* wurtzite BN: DFT-LDA cell volume per atom 5.8 Å³/atom [experiment: BN (F-43m): volume = 5.91 Å³/atom (diffraction)]
* K2TaNbO6 (R3m): DFT (PBEsol) cell volume per atom 12.7 Å³/atom
* RbAlH4 (I-4m2): DFT (PBEsol) cell volume per atom 16.4 Å³/atom
* MoW2S9 (Cmmm): DFT (PBE) cell volume per atom 28.0 Å³/atom